Calculated properties

Nb5VCN5 (space group P3m1) by GGA-PBEsol -> DOS near EF (about ±0.4 eV) 0.313 states/eV per atom, arithmetic mean of the Voigt and Reuss shear moduli 207.3 GPa, Young's modulus (Voigt–Reuss–Hill average) 513.4 GPa, C11 570.0 GPa, C12 218.9 GPa, C13 140.1 GPa
Co2B (space group I4/mcm) by GGA-PBEsol -> DOS near EF (about ±0.4 eV) 1.061 states/eV per atom, spin polarization near the Fermi level -47.30 %, maximum zone-centre phonon frequency ω_max of the modelled cell 526.3 1/cm, maximum site-projected spin moment 0.950 Bohr magnetons; vs observed: ordered moment 0.76 μB (tetragonal I4/mcm, for Co, magnetization)
tetragonal NbCo3Al2 (space group P4/mmm) by GGA-PBEsol -> DOS near EF (about ±0.4 eV) 0.600 states/eV per atom
rhombohedral Li3MgZn6Al2 (space group R3m) by r²SCAN -> DOS near EF (about ±0.4 eV) 0.224 states/eV per atom, maximum zone-centre phonon frequency ω_max of the modelled cell 382.2 1/cm
tetragonal Zr2InAl (space group P4/mmm) by r²SCAN -> DOS near EF (about ±0.4 eV) 0.622 states/eV per atom
trigonal Hf6N2O (space group P-31m) by HSE -> DOS near EF (about ±0.4 eV) 0.480 states/eV per atom
trigonal Mn2NiPt9 (space group P-3m1), +1.6% biaxial strain in the (0001) plane by HSE -> DOS near EF (about ±0.4 eV) 0.585 states/eV per atom, spin polarization near the Fermi level -7.83 %, maximum site-projected spin moment 4.389 Bohr magnetons
orthorhombic Ti2S3 (titanium sesquisulfide) (space group Immm) by AM05+U (remark: doubtful: the cells may be in different spin or electronic states, so their differences needn't come from the stated change) -> DOS near EF (about ±0.4 eV) 0.527 states/eV per atom
trigonal ZrW5N6 (space group P-3m1) by LAK -> DOS near EF (about ±0.4 eV) 0.522 states/eV per atom
monoclinic Li2CdTi6C3 (space group Cm) by GGA-PBEsol -> DOS near EF (about ±0.4 eV) 0.699 states/eV per atom, spin polarization near the Fermi level -2.73 %, arithmetic mean of the Voigt and Reuss shear moduli 26.35 GPa, Young's modulus (Voigt–Reuss–Hill average) 71.93 GPa, maximum zone-centre phonon frequency ω_max of the modelled cell 687.4 1/cm, maximum site-projected spin moment 0.066 Bohr magnetons
orthorhombic BaMg2AuAg (space group Fmm2) by r2SCAN+SOC -> DOS near EF (about ±0.4 eV) 0.500 states/eV per atom
cubic TaSTe (space group F-43m) by mBEEF -> DOS near EF (about ±0.4 eV) 0.600 states/eV per atom
tetragonal Bi2O2Te (bismuth oxytelluride) (space group I4/mmm) by GGA-PBEsol -> DOS near EF (about ±0.4 eV) 0.074 states/eV per atom, maximum zone-centre phonon frequency ω_max of the modelled cell 438.8 1/cm
ZrMoSi2 (space group Pmc21) by GGA-PBEsol -> DOS near EF (about ±0.4 eV) 0.700 states/eV per atom, maximum zone-centre phonon frequency ω_max of the modelled cell 440.3 1/cm
tetragonal Pt4Pd6LiAu (space group I4/mmm) by vdW-DF -> DOS near EF (about ±0.4 eV) 1.277 states/eV per atom
CaAu2In (space group I4/mmm) by GGA-PBEsol -> DOS near EF (about ±0.4 eV) 0.366 states/eV per atom, maximum zone-centre phonon frequency ω_max of the modelled cell 207.9 1/cm